MACE-MPA-0 (machine-learned potential) run on HgCu3C (Pm-3m) finished: shear modulus (VRH average) = 31.89 GPa, Hill-averaged Young's modulus = 87.73 GPa, C11 = 192.1 GPa, C12 = 80.24 GPa, C44 = 21.49 GPa
LDA run on Zn4GeSiO8 (P3m1) finished: direction-averaged hole mass mh (harmonic mean) = 1.318 m0
r²SCAN run on Ga3Te2S (P-3m1), P3m1 order with 17% unlike pairs finished: ΔEf = -0.3 eV atom⁻¹
revTPSS run on Ti2TaHf3N6 (C2/m) finished: electronic density of states near the Fermi level (within about 0.4 eV) = 0.413 states/eV per atom
MACE-MPA-0 (machine-learned potential) run on V3Ga3N8 (P-6), under uniaxial strain of -1.5% in the [0001] direction finished: atomic volume = 13 Å3/atom
PBEsol run on Au2Zr (I4/mmm) finished: volumetric mass density = 14.71 g/cc, avg. NN distance rNN = 2.884 Å, unit-cell parameter a = 3.542 Å, unit-cell parameter c = 8.728 Å, Zr-site bond length averaged over the 10 nearest neighbours = 2.902 Å; vs experiment: a = 3.53 Å (MoSi2 type)
r²SCAN run on Hf2Ni2BaO8 (R-3) finished: calculated gap between occupied and unoccupied bands at the sampled k-points (may overestimate the band gap, reported as 0 below 0.1 eV) = 0.00 eV
r²SCAN run on zinc-blende InP (F-43m) (remark: without LO-TO splitting) finished: maximum zone-center phonon frequency (no LO-TO splitting) = 296 cm⁻¹; vs experiment: highest zone-centre phonon 302 cm⁻¹ (zinc blende, confocal micro-Raman)
vdW-DF2 run on NiAuSn8 (C222), +4.5% uniaxial strain along [001] finished: calculated E_gap = 0.0 eV
PBE+D3 run on Ga3In2P5 (C2), fixed In2Ga3As5 cell (remark: doubtful: the gap is so narrow that the bands may be inverted) finished: direction-averaged hole mass mh (harmonic mean) = 0.066 m0
PBEsol run on NiTiSi4 (R-3m), under uniaxial strain of -0.5% in the [11-20] direction finished: atomic volume = 14 Å3/atom
PBEsol run on TaTe4 (P4/mcc), -3.6% biaxial strain in the (001) plane, other dimensions held (remark: without LO-TO splitting) finished: maximum zone-center phonon frequency (no LO-TO splitting) = 190 cm⁻¹
PBEsol run on Zr2SrBaO6 (P4/mmm), -1.5% isotropic strain within the (001) plane finished: out-of-plane strain normal to (001) = 0.762 %
PBE+D3(BJ) run on GaIn3Se3S (P3m1) finished: atomic volume = 27 Å3/atom
PBEsol run on RuMo7 (Im-3m) finished: atomic volume = 15 Å3/atom
AM05 run on Al7CoTi4 (Imm2), -4.5% isotropic strain within the (001) plane finished: atomic volume = 14 Å3/atom
r²SCAN run on TaZr2NbSi4 (Pmmm) finished: electronic density of states near the Fermi level (within about 0.2 eV) = 0.432 states/eV per atom
PET-MAD-S 1.6 (machine-learned potential) run on SbGa3AlP5 (R3m) finished: atomic volume = 22 Å3/atom
PBEsol run on octalithium plumbate (Li8PbO6) (R-3), +2.25% [1-100]/[0001] shear strain finished: avg. NN distance rNN = 1.928 Å, minimum distance from Li to its nearest neighbors = 1.867 Å, longest Li bond length in the first coordination shell = 2.133 Å
optB86b-vdW run on TlGaSeTe (P-3m1) finished: atomic volume = 30 Å3/atom
WC run on zinc-blende CdTe (F-43m), -1.2% biaxial strain in the (001) plane finished: atomic volume = 34 Å3/atom; vs experiment: unstrained CdTe (F-43m): volume 34.01 Å³/atom (diffraction)
HSE06@PBE run on Al3InN4 (Cm), +1.5% uniaxial strain along [010], other dimensions held finished: calculated E_gap = 3.5 eV
LDA run on tetragonal perovskite barium lead oxide (remark: doubtful: the gap is so narrow that the bands may be crossed or inverted) finished: calculated direct band gap = 0.086 eV
PBEsol run on Ta5N6 (P6_3/mcm), +4.5% isotropic strain within the (10-10) plane finished: unit-cell parameter c = 10.82 Å, volumetric mass density = 12.87 g/cc, avg. NN distance rNN = 2.158 Å, minimum distance from N to its nearest neighbors = 2.140 Å, longest N bond length in the first coordination shell = 2.273 Å, out-of-plane strain normal to (10-10) = -2.536 %; vs experiment: unstrained Ta5N6 (hexagonal, P63/mcm): a = 5.16, c = 10.27 Å (X-ray and neutron diffraction)